Computed values

calcium metagermanate perovskite (#62)
functional: r2SCANh
calculated band-gap energy: 3.82 eV

Ti5Ge3 (#193)
functional: r2SCAN0
average volume per atom: 15.8 A^3/atom
observed: volume = 16.06 Å³/atom (diffraction)